We ran GGA-PBE on VNiTl2F6 (I4/mmm, #139) and found that its net magnetic moment μ is 0.00 μB per atom. We ran r²SCAN on Sn6Mn6Hf (P6/mmm, #191) and found that its maximum on-site magnetic moment is 3.59 Bohr magnetons, its magnetization is 0.00 T, its magnitude of the spin polarisation P at the Fermi energy is 0.0 % and its energy gain of the FM state over the most stable alternative spin configuration is -30 meV per magnetic atom. In the lab, it shows an ordered moment of 2.18 μB (powder, for Mn, 2 K, neutron diffraction).